tetragonal HgCdC₄N₄S₄ in No. 82 (+1.5% uniaxial deformation along [100]) was studied in PBEsol, where its volume per atom equals 21.4 Å3/atom.
Li2PtH6 in Fm-3m (+3.6% biaxial strain in the (001) plane) was studied in LDA, where its static relative permittivity equals 12.2.
Within PBEsol, Cr2InGaO8 in Imm2 (on the lattice of Mo2InGaO8) (remark: without LO-TO splitting) is found to have a top zone-centre optical mode of 670 cm-1.
In experiments on unstrained BaSe3 (P-421m), the smallest direct gap is 1.7 eV (powder, optical absorption edge). tetragonal BaSe₃ in No. 113 (+2.4% uniaxial deformation along [100]) was studied in HSE06, where its calculated lowest direct band-gap energy E_dir equals 1.892 eV.
tetragonal RuTiAl in No. 107 (+2.25% [110]/[001] shear strain) was studied in HSE12, where its N(E) within ~0.2 eV of E_F equals 0.144 states/eV per atom, its electron spin polarization in an energy window around E_F equals 99.65 % and its largest on-site spin moment equals 0.710 μ_B.
Within r²SCAN, orthorhombic MgGaAsO in No. 29 is found to have a lowest q = 0 optical phonon frequency ν_opt (minus sign if imaginary) of 76.10 cm-1, an average ε_∞ of 7.306 and a static refractive index n(0) averaged over directions of 2.703.
Within r2SCAN+SOC, K2Li4BiAs in Pmm2 is found to have a formation energy per atom of -0.64 eV atom⁻¹.
Within PBEsol, tetragonal BeZn₄S₅ in No. 119 (ε_biax = +2.4% in the (001) plane, all other strains zero) is found to have an E(ε) − E(0) of 11.07 meV per atom and an average in-plane stress (tensile positive) of 3.875 GPa.
monoclinic K₃PSe₃S in No. 8 was studied in PBEsol, where its static relative permittivity equals 9.1.
Measurements on unstrained WNi4 (I4/m) find a volume of 11.67 Å³/atom (diffraction). WNi4 in I4/m (-1% uniaxial strain along [100]) was studied in PBEsol, where its volume per atom equals 11.2 Å3/atom.
Within PBEsol, tetragonal Mg₂HgZn₂Se₅ in No. 119 (P = 1.5 GPa) is found to have a lowest q = 0 optical phonon frequency ν_opt (minus sign if imaginary) of 25.64 cm-1.
rhombohedral ZrNb₃O₆ in No. 148 was studied in PBEsol, where its elastic stiffness c33 equals 220.1 GPa, its elastic stiffness c44 equals 81.59 GPa, its Poisson's ratio (Voigt–Reuss–Hill average) equals 0.308, its longitudinal sound velocity v_l (polycrystalline) equals 6.360 km/s, its polycrystalline shear wave velocity equals 3.349 km/s and its θ_D from the mean sound velocity equals 464.7 K.
trigonal AgIrS₂ in No. 164 was studied in LDA (VWN), where its calculated lowest direct band-gap energy E_dir equals 0.478 eV.
Within HSE06, tetragonal MoCr₇ in No. 139 is found to have a N(E) within ~0.2 eV of E_F of 0.348 states/eV per atom.
monoclinic Rh₂Co₃Ni in No. 12 (-1% uniaxial deformation along [001]) was studied in HSE12s, where its calculated bandgap energy equals 0.00 eV.
tetragonal Si₁₃C in No. 119 (cell parameters taken from Ge₁₃C) was studied in r²SCAN, where its calculated bandgap energy equals 0.26 eV.
Within MACE-MPA-0 (machine-learned potential), monoclinic Al₃InS₆ in No. 8 (ε_biax = +2% in the (001) plane) is found to have a volume per atom of 27.0 Å3/atom.
RbBeAs in P-6m2 was studied in MACE-MPA-0 (machine-learned potential), where its Voigt–Reuss–Hill shear modulus equals 27.63 GPa, its E_Hill equals 68.27 GPa, its elastic stiffness c11 equals 108.2 GPa, its elastic stiffness c12 equals 28.53 GPa, its elastic stiffness c13 equals 15.84 GPa and its elastic stiffness c33 equals 65.34 GPa.
rhombohedral CoPbF₆ in No. 148 was studied in r²SCAN, where its net magnetization equals 0.38 Bohr magnetons per atom.
Within HSE06, tetragonal MoPt in No. 129 is found to have a calculated bandgap energy of 0.00 eV.
Experimentally, Fe2B (I4/mcm) has a volume of 9.24 Å³/atom (diffraction). tetragonal Fe₂B was studied in r2SCAN+rVV10, where its volume per atom equals 9.1 Å3/atom.
cubic TaMo₃ in No. 225 was studied in PBEsol, where its volume per atom equals 15.8 Å3/atom.
Rb2AuI in R-3m was studied in r²SCAN (remark: without LO-TO splitting), where its top zone-centre optical mode equals 86 cm-1.
cubic K₂HfTeO₆ in No. 225 (+1.2% uniaxial deformation along [001]) was studied in r²SCAN (remark: without LO-TO splitting), where its top zone-centre optical mode equals 839 cm-1.
Within LDA, tetragonal ZrPd₂Zn in No. 139 is found to have a formation energy per atom of -0.70 eV atom⁻¹.
rhombohedral Ba₃Mg₃SbAs₂H₃ in No. 146 was studied in PBEsol, where its volume per atom equals 22.5 Å3/atom.
In experiments on BBr3 (P63/m) at ambient pressure, the volume is 30.65 Å³/atom (diffraction). Within vdW-DF-cx, hexagonal BBr₃ in No. 176 (P = 3 GPa) is found to have a volume per atom of 23.5 Å3/atom.
Within r²SCAN, monoclinic GdSnO in No. 12 is found to have a volume per atom of 21.2 Å3/atom.
Within r²SCAN, triclinic CdZnPb₂SbP₃ in No. 1 (P = 8 GPa) (remark: doubtful: the gap is so narrow that the bands may be crossed or inverted) is found to have a calculated bandgap energy of 0.03 eV.
Within HSE06, tetragonal InRh₂NiC in No. 123 is found to have an elastic stiffness c33 of 317.8 GPa, an elastic stiffness c44 of 41.76 GPa, a Poisson's ratio (Voigt–Reuss–Hill average) of 0.354, a longitudinal sound velocity v_l (polycrystalline) of 5.676 km/s, a polycrystalline shear wave velocity of 2.695 km/s and a θ_D from the mean sound velocity of 386.4 K.
In experiments on unstrained Sn (β-Sn, I41/amd), the highest zone-centre phonon is 132.5 cm⁻¹ (Γ5 mode, neutron scattering). Within MACE-MPA-0 (machine-learned potential), beta-Sn (ε_biax = -0.8% in the (100) plane) (remark: without LO-TO splitting) is found to have a top zone-centre optical mode of 111 cm-1.
Within r2SCAN+SOC, tetragonal Cu₄SnTe₄ in No. 121 is found to have a volume per atom of 24.9 Å3/atom.